Simulation summary

Pd<sub>4</sub>Si (P4/nmm, tetragonal) was studied in PBEsol, where its cell volume per atom equals 14.9 Å³/atom. Within PET-MAD-S 1.6 (machine-learned potential), Pb<sub>8</sub>S<sub>5</sub>SeTe<sub>2</sub> (P2/m, monoclinic) (+4.5% [001] uniaxial strain) is found to have a cell volume per atom of 29.5 Å³/atom. RbNiO<sub>6</sub>I (P312, trigonal) was studied in LDA, where its cell volume per atom equals 14.9 Å³/atom. Within MACE-MPA-0 (machine-learned potential), zinc tantalate (P4<sub>2</sub>/mnm, tetragonal) ((100)-plane biaxial strain: +1%) is found to have a cell volume per atom of 12.0 Å³/atom. Experiment gives unstrained ZnTa2O6 (Pbcn) a volume of 11.32 Å³/atom (diffraction). Within r2SCAN, MgNb<sub>3</sub>Ir<sub>2</sub>NiIn<sub>2</sub> (Amm2, orthorhombic) is found to have a cell volume per atom of 16.6 Å³/atom. Within HSE06, Cd<sub>6</sub>Cu (R-3, rhombohedral) is found to have a cell volume per atom of 20.9 Å³/atom. Mg2CdO3 (P2/m) was studied in PBEsol, where its cell volume per atom equals 10.8 Å³/atom. Tl<sub>4</sub>SnSe<sub>8</sub> (R3m, rhombohedral) (-0.75% [0001] uniaxial strain) was studied in SCAN+rVV10, where its cell volume per atom equals 28.6 Å³/atom. Within PBEsol, Sc<sub>2</sub>RuCu (Fm-3m, cubic) is found to have a cell volume per atom of 16.1 Å³/atom. BaSr2Ti3O9 (P4/mmm) (+1% biaxial strain in the (100) plane) was studied in rigid-ion Morse (force field), where its cell volume per atom equals 12.4 Å³/atom. Ga<sub>4</sub>TiO<sub>8</sub> (C2/m, monoclinic) (under 6 GPa pressure) was studied in GFN1-xTB (tight binding), where its cell volume per atom equals 10.8 Å³/atom. body-centered cubic aluminum (under 10 GPa pressure) was studied in r2SCAN, where its cell volume per atom equals 14.6 Å³/atom. In the lab, Al (Fm-3m) at ambient pressure shows a volume of 16.41 Å³/atom (diffraction). NaAlSe2 (I-42d) (-0.8% uniaxial strain along [110]) was studied in r2SCAN, where its cell volume per atom equals 26.2 Å³/atom. Experimentally, unstrained NaAlSe2 (C2/c) has a volume of 24.88 Å³/atom (diffraction). Within SevenNet-l3i5 (machine-learned potential), PtAu4 (Immm) is found to have a cell volume per atom of 17.5 Å³/atom. Within HSE06, Al<sub>6</sub>P<sub>3</sub>AsSb<sub>2</sub> (P3m1, trigonal) is found to have a cell volume per atom of 23.6 Å³/atom. Within r2SCAN+D3(BJ), C<sub>6</sub>H<sub>3</sub>F<sub>3</sub> (C2/c, monoclinic) is found to have a cell volume per atom of 10.7 Å³/atom. Experiment gives C6H3F3 (C2/c) a volume of 11.65 Å³/atom (233 K, diffraction). Within PET-OMat-S (machine-learned potential), Ni<sub>5</sub>Al<sub>6</sub> (Immm, orthorhombic) is found to have a cell volume per atom of 12.8 Å³/atom. TaVN<sub>2</sub> (P-3m1, trigonal) was studied in MACE-MPA-0 (machine-learned potential), where its cell volume per atom equals 10.0 Å³/atom. ZrCo<sub>6</sub>P<sub>4</sub> (P-6m2, hexagonal) ((10-10)-plane biaxial strain: +2.4%) was studied in PBEsol, where its cell volume per atom equals 11.5 Å³/atom. SrNiSO6 (P312) was studied in MACE-MPA-0+D3(BJ) (machine-learned potential), where its cell volume per atom equals 11.8 Å³/atom. BaYMn4P4 (P4/mmm) (at 3 GPa) was studied in MACE-MPA-0 (machine-learned potential), where its cell volume per atom equals 16.2 Å³/atom. Hf<sub>3</sub>IrCu<sub>2</sub>Al<sub>3</sub> (P-62m, hexagonal) (under 12 GPa pressure) was studied in MACE-MPA-0 (machine-learned potential), where its cell volume per atom equals 15.4 Å³/atom. PAt<sub>3</sub> (R-3, rhombohedral) was studied in PET-MAD-S 1.6+D3(BJ) (machine-learned potential) (remark: doubtful: it relaxed to a cell whose proportions differ from the given one's by over 8%), where its cell volume per atom equals 42.3 Å³/atom. Within r2SCAN, Rb<sub>2</sub>Li<sub>4</sub>UO<sub>6</sub> (P-3m1, trigonal) is found to have a cell volume per atom of 14.0 Å³/atom.